{"formula": "wurtzite CdTe", "xc": "Stillinger-Weber (force field)", "remark": "without LO-TO splitting", "top zone-centre optical mode [cm^-1]": 204, "experimental value": "CdTe (F-43m): highest zone-centre phonon 141 cm⁻¹ (Raman scattering)"}
{"formula": "AgBiO2", "sg": "P6_3/mmc", "xc": "DFT-PBE", "remark": "without LO-TO splitting", "top zone-centre optical mode [cm^-1]": 569}